Simulation summary

Calculations on sulfur (space group No. 67) (P = 4 GPa) with rev-vdW-DF2 (remark: without LO-TO splitting) yield a top zone-centre optical mode of 722 cm-1. As measured, S (orthorhombic (rhombic), Fddd) at ambient pressure has a highest zone-centre phonon of 477 cm⁻¹ (100 K, Raman-active Ag internal mode, Raman scattering).
Calculations on baddeleyite-type NbNO (+1% (010) biaxial strain) with PBEsol yield a strain energy per atom of 3.020 meV atom⁻¹ and a half-trace of the in-plane stress tensor (compression negative) of 4.540 GPa.
With r2SCAN, we obtain for SrErIr4 (space group No. 216) a density of states N(E) averaged over approximately EF ± 0.2 eV of 1.020 states/eV per atom, a spin polarisation near the Fermi level of -13.29 %, a polycrystalline shear modulus in the Voigt-Reuss-Hill approximation of 63.49 GPa, an E_VRH of 171.2 GPa, a C11 of 255.1 GPa and a C12 of 154.0 GPa.
Calculations on MgAu2Al (space group P4/mmm) with PBEsol yield a bulk modulus K of 115 GPa.
With HSE12s, we obtain for Zr3In (space group No. 194) a V/N of 22.5 Å³ per atom. Experimentally, Zr3In (Pm-3m) has a volume of 22.18 Å³/atom (diffraction).
Calculations on wurtzite aluminum nitride with PET-OMat-S (machine-learned potential) yield a V/N of 10.6 Å³ per atom. When AlN (P63mc) is measured, the volume is 10.43 Å³/atom (diffraction).
With evGW@r2SCAN, we obtain for Ga7AlS8 (space group P3m1) a computed bandgap of 2.59 eV.
With EAM (force field), we obtain for L12 TaCo3 (space group Pm-3m) a lowest q = 0 optical phonon frequency ν_opt (minus sign if imaginary) of 157.7 cm-1.
Calculations on WNi (space group Cmcm) with r2SCAN (remark: without LO-TO splitting) yield a top zone-centre optical mode of 317 cm-1.
With MACE-MPA-0 (machine-learned potential), we obtain for Nb3Fe3Ni3InGa2 (space group No. 44) a polycrystalline shear modulus in the Voigt-Reuss-Hill approximation of 54.01 GPa, an E_VRH of 147.4 GPa, a maximum zone-centre phonon frequency ω_max of the modelled cell of 215.5 cm-1, a ΔE_mix vs. F-43m NbFeNiGa and F-43m NbFeNiIn of 2.024 meV atom⁻¹, a polycrystalline Poisson's ratio ν (Hill average) of 0.364 and an isotropic aggregate VP of 5.365 km s⁻¹.
With HISS, we obtain for KNa2Ag3SbP (space group No. 160) a V/N of 25.9 Å³ per atom.
Calculations on ordered MgP0.5As1.5 (space group No. 36) with r2SCAN yield a V/N of 24.4 Å³ per atom.